First-principles data

[r²SCAN] nickel germanide (Ni₇Ge) (space group Fm-3m, cubic): volume = 10.8 Å³/atom
[r²SCAN+D3(BJ)] SnPdTe₃S (space group Cm, monoclinic) (remark: doubtful): volume = 25.3 Å³/atom
[r²SCAN] nickel silicide (NiSi) (space group Pmmn, orthorhombic): volume = 11.3 Å³/atom [experiment: NiSi (Pnma): volume 12.10 Å³/atom (diffraction)]
[PBEsol] cubic BN, -1.2% axial strain in the [001] direction: volume = 5.8 Å³/atom [experiment: unstrained BN (F-43m): volume 5.91 Å³/atom (diffraction)]
[PBEsol] NaLaSeS (space group C2/m): volume = 26.2 Å³/atom
[r²SCAN] NbNiCuIn (space group F-43m): volume = 14.9 Å³/atom
[PBEsol] GaAl2P3 (space group I-4m2), +2% biaxial strain in the (001) plane: volume = 20.7 Å³/atom
[HSE06] potassium scandium titanium oxide (KScTi₂O₆) (space group Imm2, orthorhombic): volume = 11.0 Å³/atom
[PBEsol] LaMn₂AlGaGe (space group P4mm, tetragonal): volume = 17.9 Å³/atom
[r²SCAN] calcium molybdenum oxide (CaMo₂O₅) (space group P2₁/m, monoclinic), (100) plane strained biaxially by +3%: volume = 13.3 Å³/atom
[PET-MAD-S 1.6 (machine-learned potential)] TiGeO₄ (space group Cmmm, orthorhombic), +1.5% axial strain in the [001] direction: volume = 9.9 Å³/atom
[PBEsol] SnGeSi₄ (space group Imm2, orthorhombic), under 1 GPa: volume = 22.3 Å³/atom
[PBEsol] indium aluminum nitride (In₅AlN₆) (space group Pmm2, orthorhombic): volume = 14.5 Å³/atom
[r²SCAN] Li₃TaSe₂Te₂ (space group Cmm2, orthorhombic), +1.5% axial strain in the [010] direction: volume = 33.7 Å³/atom
[r²SCAN] barium zinc bismuth phosphide (Ba₂Zn₄Bi₃P) (space group C222, orthorhombic), (001) plane strained biaxially by -1.5%: volume = 25.7 Å³/atom
[optB88-vdW] Cu2Si (space group Immm): volume = 12.7 Å³/atom
[HSE06] rubidium lithium oxide (RbLiO) (space group F-43m, cubic): volume = 18.8 Å³/atom [experiment: RbLiO (Pnma): volume 17.11 Å³/atom (diffraction)]
[PBEsol] Ag-Zn-In compound Ag₂ZnIn (space group I-4m2, tetragonal): volume = 17.3 Å³/atom
[vdW-DF3-opt1] sodium niobium bismuth oxide (Na₃Nb₂BiO₉) (space group P-3m1, trigonal): volume = 12.9 Å³/atom
[r²SCAN-L] BaRuRhP2 (space group I-4m2): volume = 20.0 Å³/atom
[r²SCAN] CaMg3As2N6 (space group P1): volume = 12.7 Å³/atom
[PET-OMat-S (machine-learned potential)] Sc-Rh-Pt-In compound ScRhPtIn (space group I-4m2, tetragonal): volume = 17.2 Å³/atom
[PBEsol] rubidium tantalum fluoride (RbTaF₆) (space group Fm-3m, cubic): volume = 25.9 Å³/atom
[HISS] SrNiSi (space group P4/nmm): volume = 24.0 Å³/atom
[PBEsol] sodium zinc fluoride (Na₃ZnF₆) (space group R3, rhombohedral): volume = 13.0 Å³/atom
[HSE06] CrSi2-type NbGe₂: volume = 16.0 Å³/atom
[PET-OMat-S+D3(BJ) (machine-learned potential)] In₅N₂P₂As (space group Imm2, orthorhombic): volume = 21.6 Å³/atom
[PET-MAD-S 1.6 (machine-learned potential)] Al₃N₂P (space group I-4m2, tetragonal): volume = 13.2 Å³/atom
[PET-OMat-S (machine-learned potential)] Pt-Cu-Ga compound PtCuGa₂ (space group I-4m2, tetragonal): volume = 14.6 Å³/atom
[PBEsol] Be₂Zn₃Se₃Te₂ (space group R3m, rhombohedral): volume = 22.3 Å³/atom
[PET-OMat-S (machine-learned potential)] Rh-Pd-Zn compound Rh₂PdZn₃ (space group P4/mmm, tetragonal): volume = 14.0 Å³/atom
[AM05] Sn2Ge4SiC (space group Fmm2), +0.8% uniaxial strain along [001]: volume = 22.1 Å³/atom